| crystal | symmetry | case | theory | longitudinal sound speed in the polycrystalline material [km s⁻¹] | polycrystalline transverse sound velocity [km s⁻¹] | Debye temperature from elastic wave velocities [K] | measured |
|---|---|---|---|---|---|---|---|
| Cs2LiAlCl6 | Fm-3m | - | PET-OMAD-S (machine-learned potential) | 3.410 | 1.883 | 214.2 | - |
| BC8 Si | - | 2 GPa | PET-OMAD-S (machine-learned potential) | 7.139 | 3.403 | 438.4 | Si (Fd-3m) at ambient pressure: longitudinal speed of sound 8490 m/s (typical value); Si (Ia-3) at ambient pressure: Debye temperature 517 K (polycrystal, calorimetric, low-temperature heat capacity); Si (diamond, Fd-3m) at ambient pressure: transverse speed of sound 5845 m/s, or 5.845 km/s (298 K) |